{"formula": "ZrWSe2Te2", "sg": "P-6m2", "xc": "LDA", "volume [Å³/atom]": 22.7}
{"formula": "Pb4CdSTe4", "sg": "R-3m", "case": "(0001) biaxial strain, ε = +0.8%", "xc": "r2SCAN", "volume [Å³/atom]": 31.9}
{"formula": "Cu2ZrSTe2", "sg": "C2/m", "xc": "PBEsol", "volume [Å³/atom]": 22.5}
{"formula": "Bi4SSe3Te2", "sg": "R3m", "xc": "HSE06+D3(BJ)", "volume [Å³/atom]": 28.4}
{"formula": "Cs2KPdCl5F", "sg": "Cm", "xc": "vdW-DF2", "volume [Å³/atom]": 30.5}
{"formula": "Li2SrI4", "sg": "C2/m", "xc": "r2SCAN", "volume [Å³/atom]": 39.6}
{"formula": "Bi4As2Se3", "sg": "P-3m1", "case": "uniaxial strain ∥ [1-100]: -1%", "xc": "HSE06+D3", "volume [Å³/atom]": 27.8}
{"formula": "ordered BeSn0.5Ge0.5As2", "sg": "I-4", "case": "(001) biaxial strain, ε = -1%", "xc": "PBEsol", "volume [Å³/atom]": 20.5}
{"formula": "TiRhAs", "sg": "F-43m", "xc": "mBEEF", "volume [Å³/atom]": 16.4, "experimental value": "TiRhAs (Pnma): volume = 14.88 Å³/atom (diffraction)"}
{"formula": "Nb", "sg": "Im-3m", "case": "+1.5% uniaxial strain along [001]", "xc": "GFN1-xTB (tight binding)", "volume [Å³/atom]": 19.2, "experimental value": "unstrained Nb (Im-3m): volume = 18.07 Å³/atom (diffraction)"}
{"formula": "LiGeNO", "sg": "Pmmn", "xc": "PBEsol", "volume [Å³/atom]": 8.7}
{"formula": "CaAgSb", "sg": "F-43m", "xc": "PET-OMat-S (machine-learned potential)", "volume [Å³/atom]": 26.7, "experimental value": "CaAgSb (Pnma): volume = 24.75 Å³/atom (diffraction)"}